tetragonal Ga$_{3}$P$_{2}$Sb (space group I$\bar{4}$m2) | PBEsol | heat of formation -0.25 eV per atom
Pb2SnSTe2 (space group P-3m1) | LDA (remark: doubtful: it includes the strain energy of another functional's geometry) | heat of formation -0.39 eV per atom
tetragonal Al$_{2}$GaPAs$_{2}$ (space group I$\bar{4}$m2) | PET-OMAD-S (machine-learned potential) | heat of formation -0.43 eV per atom
trigonal Mg$_{2}$HgS$_{3}$ (space group P3m1) | PET-OMAD-S (machine-learned potential) | heat of formation -1.00 eV per atom
rhombohedral Si$_{5}$Sn (space group R32) | PET-MAD-S 1.6 (machine-learned potential) | heat of formation 0.64 eV per atom
delafossite GaCuO$_{2}$ (space group R$\bar{3}$m) | PBEsol | heat of formation -1.38 eV per atom
hexagonal Mo$_{2}$NP (space group P$\bar{6}$m2) | PBEsol | heat of formation -0.52 eV per atom
In2Ni (space group I4/mcm) | MACE-MPA-0 (machine-learned potential) | heat of formation -0.14 eV per atom
ZrHfC (space group R3m) | r2SCAN | heat of formation -0.77 eV per atom
B2 AuY (space group Pm$\bar{3}$m) | PBE | heat of formation -0.89 eV per atom
hexagonal Mo$_{3}$NbN$_{4}$ (space group P$\bar{6}$m2) | r²SCAN+SOC | heat of formation -0.69 eV per atom
cubic NiMoWTi (space group F$\bar{4}$3m) | PET-OMat-S (machine-learned potential) | heat of formation -0.05 eV per atom
trigonal TaHfN$_{2}$ (space group P$\bar{3}$m1) | r2SCAN | heat of formation -1.22 eV per atom
trigonal MoSi$_{3}$C$_{4}$ (space group P3m1) | SCAN (remark: doubtful: it includes the strain energy of another functional's geometry) | heat of formation -0.02 eV per atom
hexagonal HfZrC$_{2}$ (space group P$\bar{6}$m2) | PET-OMat-S (machine-learned potential) | heat of formation -0.76 eV per atom
cubic Li$_{3}$Na$_{5}$Te$_{4}$ (space group P$\bar{4}$3m) | r2SCAN (remark: doubtful: it includes the strain energy of another functional's geometry) | heat of formation -1.13 eV per atom
rhombohedral Ba$_{2}$NCl (space group R$\bar{3}$m) | SCAN (remark: doubtful: it includes the strain energy of another functional's geometry) | heat of formation -1.62 eV per atom
tetragonal AgBaTeF (space group P4/nmm) | LDA | heat of formation -2.05 eV per atom
L12 Al$_{3}$Sc | PBE | heat of formation -0.46 eV per atom; vs experimental value: formation enthalpy = -174 kJ/mol (L12 ordered cubic, 300 K)
cubic InZr$_{3}$N$_{4}$ (space group Pm$\bar{3}$m) | PBEsol | heat of formation -1.32 eV per atom
tetragonal Al$_{3}$GaSb$_{2}$As$_{2}$ (space group P$\bar{4}$m2) | PET-OMat-S (machine-learned potential) | heat of formation -0.28 eV per atom
cubic YC$_{6}$ (space group Pm$\bar{3}$m) | LDA | heat of formation 2.09 eV per atom
RuW2MoC4 (space group Pmm2) | r2SCAN | heat of formation -0.03 eV per atom
Sc2GaC2 (space group I4/mmm) | r2SCAN | heat of formation -0.54 eV per atom